Computed values

siderite (FeCO3) (space group R-3c) by revPBE+D3 (remark: D3 may have made this false; in its own antiferromagnetic order) → magnetization M 0.00 μ_B/atom
GdPd (space group #63) by vdW-DF2 → formation energy from the elements -0.98 eV atom⁻¹; vs expt.: formation enthalpy -165 kJ/mol (298 K, high temperature calorimetry)
PdCrO2 delafossite by revTPSS → cell parameter a 2.889 Å, c lattice constant 18.322 Å; vs expt.: a = 2.923, c = 18.093 Å (delafossite, 300 K, hexagonal setting, synchrotron X-ray powder diffraction)
ReB4 (space group #194) by r2SCANh → cell parameter a 2.918 Å, c lattice constant 10.774 Å; vs expt.: a = 2.93, c = 10.815 Å (hexagonal, puckered boron layers linked by B2 dumbbells, 300 K, synchrotron powder XRD)
rock-salt PbSe (space group #225) by vdW-DF2 → formation energy from the elements -0.64 eV atom⁻¹; vs expt.: formation enthalpy -0.516 eV/atom
parascandolaite (KMgF3) by r2SCAN0 → clamped-ion dielectric permittivity ε(∞) 1.96; vs expt.: electronic permittivity 1.85 (single crystal, infrared reflectivity at room temperature)
gamma-CuBr (space group F-43m) by PBE0 (remark: of the electrons alone, at long wavelengths) → RI 2.03, optical anisotropy Δn 0.000; vs expt.: refractive index 2.16 (at 535 nm)
inverse Heusler Fe2CoSi (space group F-43m) by PBE+D3 → Fe spin moment 2.61 Bohr magnetons, Co spin moment 1.06 Bohr magnetons
CsGdCdSe3 (space group Cmcm) by r2SCANh → formation energy from the elements -1.63 eV atom⁻¹
Sc5Ga3 (space group #193) by vdW-DF-cx → cell parameter a 8.025 Å, c lattice constant 5.864 Å; vs expt.: a = 8.067, c = 6.036 Å (Si3Mn5 type)
alpha-SbO2 by r2SCAN+rVV10 → formation energy from the elements -1.57 eV atom⁻¹; vs expt.: formation enthalpy -907.5 kJ/mol for Sb2O4 (cervantite, 298.15 K)
ceria (CeO2) (space group #225) by LDA (remark: of the electrons alone, at long wavelengths) → RI 2.78, optical anisotropy Δn 0.000; vs expt.: refractive index 2.2 (fluorite, infrared)
Cu2ZnGeSe4 (space group #82) by vdW-DF3-opt2 → V/N 22.1 Å^3/atom; vs expt.: Cu2ZnGeSe4 (I-42m): volume 21.73 Å³/atom (diffraction)
fcc Al by r2SCAN+D4 → longitudinal sound velocity 7.46 km s⁻¹, shear-wave speed 4.03 km s⁻¹, Debye temperature 534 K; vs expt.: longitudinal speed of sound 6.26 km/s (293 K, isotropic solid), transverse speed of sound 3.04 km/s (298 K), Debye temperature 390 K (fcc, 298 K)
smithsonite (ZnCO3) by PBE → V/N 9.8 Å^3/atom; vs expt.: volume 9.39 Å³/atom (diffraction)
zinc-blende CuI by LDA → calculated minimum direct energy gap 1.22 eV; vs expt.: band gap 2.95 eV (298 K)
zinc-blende MnS by MS2 → cell parameter a 5.524 Å; vs expt.: a = 5.611 Å (zincblende)
LaNi12B6 (space group #36) by r2SCAN+D3 → V/N 10.0 Å^3/atom; vs expt.: volume 10.37 Å³/atom (diffraction)
tetragonal BaMoO4 by r2SCAN → cell parameter a 5.618 Å, c lattice constant 12.759 Å; vs expt.: a = 5.608, c = 12.702 Å (tetragonal, solid-state reaction at 900 C for 15 h, powder XRD)
rock-salt TiN (space group Fm-3m) by rVV10 → cell parameter a 4.274 Å; vs expt.: a = 4.23 Å
luberoite (Pt5Se4) by B3LYP → cell parameter a 6.720 Å, b-axis length 4.717 Å, c lattice constant 11.428 Å, ∠(a, c) 102.04 °; vs expt.: a = 6.584, b = 4.602, c = 11.1 Å (single crystal, X-ray diffraction, on the paper's own axes)
Ba5(BO3)3F (space group #62) by r2SCANh → formation energy from the elements -3.16 eV atom⁻¹
CeB4 (space group P4/mbm) by r2SCAN0 → magnetization M 0.20 μ_B/atom
Be3Al2Si6O18 (space group #192) by rVV10 → isotropic shear modulus 71.7 GPa, isotropic Young's modulus 188 GPa, isotropic Poisson ratio ν 0.314, C11 286 GPa, C12 121 GPa, C13 113 GPa; vs expt.: shear modulus 78.8 GPa (beryl, single crystal, 298 K), Poisson's ratio 0.306 (beryl, single crystal, 298 K, sample of density 2.724 g/cm3, Hill average from single-crystal elastic constants, ultrasonic pulse), C11 278.1 GPa (beryl, single crystal, 298 K), C12 128.9 GPa (hexagonal, single crystal, 298 K), C13 118.5 GPa (hexagonal, single crystal, 298 K)
LiBH4 (space group #62) by LDA → V/N 7.7 Å^3/atom
O'3-NaNiO2 (space group C2/m) by HSE06 → calculated minimum direct energy gap 2.66 eV
beta-CdP2 (space group P43212) by PBE0 → V/N 23.4 Å^3/atom; vs expt.: volume 23.04 Å³/atom (diffraction)
orthorhombic Ag2CrO4 by RPBE (remark: it relaxed far from the starting structure) → V/N 21.2 Å^3/atom; vs expt.: volume 13.99 Å³/atom (diffraction)
rock-salt CaO by PBE+D3 (remark: of the electrons alone, at long wavelengths) → RI 1.95, optical anisotropy Δn 0.000; vs expt.: refractive index 1.837 (at 600 nm)
zinc-blende GaP by B3LYP → cell parameter a 5.531 Å; vs expt.: a = 5.45 Å (zincblende, 300 K)
ZnAs (space group #61), r2SCAN-optimized structure by evGW0 → calculated minimum direct energy gap 1.38 eV
chalcopyrite LiInTe2 by vdW-DF3-opt2 → V/N 33.2 Å^3/atom